Computed values

formula; symmetry; case; theory; cell volume per atom [Å³ per atom]; measured
Cs3Ta2NbO9 (cesium tantalum niobium oxide); P-3m1, trigonal; -; DFT (PBE); 14.2; -
Ba2ZnSb2; Ibam; +0.5% biaxial strain in the (001) plane; PET-MAD-S 1.6 (machine-learned potential); 36.0; unstrained Ba2ZnSb2 (Ibam): volume 35.37 Å³/atom (200 K, diffraction)
Cd4SiS6; Cc, monoclinic; -; SevenNet-0 (machine-learned potential); 24.2; volume 22.78 Å³/atom (diffraction)
CoNi3Si8 (cobalt nickel silicide); Cmmm, orthorhombic; +3% biaxial strain in the (001) plane; GFN1-xTB (tight binding); 14.9; -
MoSSe; P-6m2, hexagonal; -; optB88-vdW; 20.0; -
double perovskite Ba2MgWO6; Fm-3m; -; DFT (PBE); 13.7; volume 13.35 Å³/atom (diffraction)
Sc2InGaSe6 (scandium indium gallium selenide); R3, rhombohedral; +3% biaxial strain in the (0001) plane; DFT (r2SCAN); 25.0; -
Hg2STe; P3m1; +1% uniaxial strain along [0001]; DFT (PBE); 32.3; -